| formula | space group | theory | bulk modulus [GPa] | experimental value |
|---|---|---|---|---|
| ThMn12-type titanium beryllide | - | PET-MAD, Reuss's bound at 300 K, on a structure that the potential relaxed and DFT didn't | 107 | bulk modulus = 123 GPa |
| chalcopyrite CdSnAs2 | I-42d | vdW-DF3-opt2 | 51 | - |
| rock-salt lanthanum monotelluride | Fm-3m | DFT-HSE06 | 60 | bulk modulus = 60.6 GPa |
| CeSn3 | Pm-3m | vdW-DF3-opt2 | 62 | bulk modulus = 54.3 GPa (Cu3Au type) |
| skutterudite iridium triarsenide | - | SCAN | 150 | bulk modulus = 150 GPa (skutterudite) |
| rock-salt MgS | Fm-3m | r2SCANh | 81 | bulk modulus = 78.9 GPa |
| tetragonal cerium vanadate | I4_1/amd | rev-vdW-DF2 | 114 | bulk modulus = 112 GPa (powder, high-pressure XRD) |
| zinc-blende indium arsenide | F-43m | DFT-HSE06 | 58 | bulk modulus = 58 GPa (cubic) |
| rock-salt YbS | Fm-3m | BEEF-vdW | 53 | bulk modulus = 72 GPa (powder, high-pressure X-ray diffraction) |
| dolomite CaMg(CO3)2 | R-3 | optB88-vdW, Reuss's bound, as under hydrostatic pressure | 92 | bulk modulus = 94.1 GPa (dolomite, single crystal, high-pressure single-crystal X-ray diffraction) |
| A15 trichromium silicide | - | BEEF-vdW | 246 | - |
| NdPO4 (neodymium phosphate) | P2_1/c | HSEsol | 131 | bulk modulus = 127 GPa (polycrystal) |
| rock-salt VN | Fm-3m | rev-vdW-DF2 | 329 | VN (Fm-3m): bulk modulus = 267.7 GPa (film, from elastic constants measured by line-focus acoustic microscopy) |
| cubic BaSnO3 | Pm-3m | RPBE | 121 | bulk modulus = 178 GPa (cubic perovskite, powder, high-pressure x-ray diffraction) |
| HgTe | F-43m | SCAN | 42 | bulk modulus = 43 GPa (zincblende) |
| AlB2-type titanium diboride | - | LAK | 263 | bulk modulus = 260 GPa (powder, high-pressure X-ray diffraction) |